Simulation summary

[DFT (r2SCAN)] YPd5Ga (P4/mmm), Al substituting for Ga, 1 in 4: D(E) averaged from about 0.4 eV below to about 0.4 eV above E_F = 0.351 states/eV per atom
[DFT (r2SCAN)] ZrMnPt2 (I4/mmm), neutral Zr vacancy, 32-atom cell: avg. 1NN radial relaxation around the defect (+ outward, − inward) = -0.086 Å, maximum change in position of a host atom = 0.323 Å
[vdW-DF] monoclinic WSeTe (C2/m), nanosheet, 1 layer: work function φ = 4.77 eV
[DFT (r2SCAN)] beta-silver aluminum oxide, Br atom occupying an O lattice site (2-fold site), 1 in 16: unit cell dimension a = 5.602 Å, b = 7.100 Å, cell length c = 5.454 Å, average distance from the dopant site to its 2 nearest neighbors = 2.461 Å, lattice volume change on a per-atom basis = 6.466 %
[DFT (r2SCAN)] tetragonal LaPt₂Zn₄ (P4₂/mnm): E_f = -0.74 eV per atom
[hybrid DFT (HSE06)] hexagonal TiNbGaC (P6₃mc), neutral Ga vacancy, 32-atom cell, from the pure elements (remark: doubtful: it includes the strain energy of another functional's geometry): formation enthalpy = 3.17 eV
[DFT (r2SCAN)] orthorhombic PdSnS (Pca2₁) (remark: doubtful: the gap is so narrow that the bands may be inverted): direction-averaged hole mass m_h (harmonic mean) = 0.418 m_e
[PET-OMat-S+D3(BJ) (machine-learned potential)] Ba5Sb4 (Cmce), (001) surface, 18.0 Å film: γ_surf = 0.51 J/m2
[DFT (LDA)] cubic niobium monoxide (Pm3̄m), Cu atom occupying a Nb lattice site, 1 in 12 (remark: doubtful: it includes the strain energy of another functional's geometry): substitution energy = 2.79 eV
[DFT (LDA)] pyrite-type magnesium peroxide, Ta atom occupying a Mg lattice site, 1 in 8 (remark: doubtful): computed maximum gap around the Fermi energy = 1.641 eV; vs measured: MgO2 (Pa-3): optical gap 4.41 eV (nanostructure, UV-Vis absorption)
[DFT (r2SCAN)] orthorhombic La₂NiCuSi₄ (Amm2), neutral Si-on-Ni antisite defect, 32-atom cell: D(E) averaged from about 0.4 eV below to about 0.4 eV above E_F = 0.283 states/eV per atom
[hybrid DFT (HSE06)] tetragonal Cs₂VF₄ (I4/mmm) (remark: not the ground state): mean atomic volume = 19.6 Å³/atom
[PET-OMat-S (machine-learned potential)] tetragonal MnPt₁₄Pd (P4/mmm), neutral Pt vacancy (site 4 of 5), 32-atom cell, from the pure elements: formation enthalpy = 1.08 eV
[PBEsol+DMFT] BaPd₂Sb₂, (100)-oriented film, about 7 Å thick: computed band gap = 0.00 eV
[DFT (r2SCAN)] YLu2Au5 (Amm2): incompressibility = 106 GPa
[DFT (PBEsol)] trigonal Zr₆NO (P3̄1c), neutral O vacancy, 32-atom cell, from the pure elements: formation enthalpy = 6.10 eV
[hybrid DFT (HSE06)] LaSc2NO2 (P-3m1), neutral La vacancy, 54-atom cell: D(E) averaged from about 0.4 eV below to about 0.4 eV above E_F = 0.188 states/eV per atom
[DFT (r2SCAN)] rhombohedral Ca₂PdAl₃ (R3̄m), neutral Al vacancy, 24-atom cell: avg. 1NN radial relaxation around the defect (+ outward, − inward) = 0.059 Å, maximum change in position of a host atom = 0.147 Å
[DFT (r2SCAN)] anticotunnite lithia: unit cell dimension a = 5.055 Å, b = 3.090 Å, cell length c = 5.813 Å
[DFT (r2SCAN)] tetragonal WRhPt (I4mm), (110) facet, 5.8 Å film: work function φ = 5.03 eV
[HSEsol] HfTiGe4 (C2/m), (110) surface, 11.8 Å film: D(E) averaged from about 0.2 eV below to about 0.2 eV above E_F = 0.454 states/eV per atom
[PBEsol+DMFT] cubic ZrCo₄Au (F4̄3m), neutral Zr vacancy, 24-atom cell: largest persistent d-electron local moment in the paramagnet = 0.949 Bohr magnetons, largest equal-time local magnetic moment of any d shell = 1.639 Bohr magnetons
[SCAN] tetragonal Pb₂Sn₂S₃Se (P4mm), (110) facet, 14.7 Å film: CBM depth below vacuum = 3.49 eV
[SG4] orthorhombic YRhGa (Pnma), neutral Ga vacancy, 24-atom cell: D(E) averaged from about 0.4 eV below to about 0.4 eV above E_F = 0.615 states/eV per atom